* Ru₄Hf₃Sc (Pmmm, No. 47): r2SCAN average volume of scandium atoms by Bader partitioning 9.9 Å^3, average volume of hafnium atoms by Bader partitioning 12.9 Å^3, average volume of ruthenium atoms by Bader partitioning 21.3 Å^3
* Sc4Pd5Al (P4/mmm): r2SCAN Sc 3d projected DOS at the Fermi level (states/eV per Sc atom) 0.65, Pd 4d projected DOS at the Fermi level (states/eV per Pd atom) 0.19, Al 3p projected DOS at the Fermi level (states/eV per Al atom) 0.41
* CsRbFe2Cl8 (C2/m): r2SCAN+U+rVV10 magnetization M 0.00 μB per atom
* Ga₃Ni₁₂V (P4/mmm, No. 123): r2SCAN plasma frequency ωp 2.20 eV, Fermi velocity vF (rms) 1.97 ×10⁵ m/s, λ × ρ0 23.8 ×10⁻¹⁶ Ω m², minimum unscreened plasma frequency 1.71 eV, plasma frequency along the direction where it is highest 2.41 eV, ρλ product along the best axis 20.1 ×10⁻¹⁶ Ω m²
* InBi (P63/m): r2SCAN+rVV10 average volume per atom 31.5 A^3/atom; vs observed: InBi (P4/nmm): volume 29.88 Å³/atom (diffraction)
* AlCr₄Mo (F4̄3m, No. 216): r2SCAN interband contribution to ε2 at 3 eV 27, interband contribution to ε2 at 5 eV 13
* Pt₇CaSr₂B₂ (R3̄m, No. 166): r2SCAN CIELAB lightness L* 79, a* (CIELAB colour) 3, yellowness (b*) 8, CIELAB chroma 9
* Pt₆ZrHf (P4/mmm, No. 123): r2SCAN magnitude of the Zr quadrupole coupling constant 1.19 MHz, highest-frequency Zr NQR line 0.357 MHz
* TiIr2Cu (P4/mmm): r2SCAN abs(m_spin) on Ir (SOC) 0.14 μ_B, net spin magnetisation including spin-orbit coupling 0.29 μB per formula unit
* NaAg3TiS4 (P-43m): r2SCAN EFG tensor eigenvalue Vzz for Na 0.00 ×10²¹ V/m², EFG tensor eigenvalue Vzz for Ag -4.45 ×10²¹ V/m², asymmetry parameter η of the Ag EFG tensor 0.00, EFG tensor eigenvalue Vzz for Ti 0.00 ×10²¹ V/m², EFG tensor eigenvalue Vzz for S -2.79 ×10²¹ V/m², asymmetry parameter η of the S EFG tensor 0.00
* Y2Ni3GaSn4 (P-4m2): r2SCAN C_abs/V of a small sphere in water (400–700 nm) 14 μm²/μm³, C_abs/V of a small sphere in water (700–1350 nm) 5.8 μm²/μm³
* RbAgZrCl6 (P-31c): r2SCAN+rVV10 average volume per atom 30.8 A^3/atom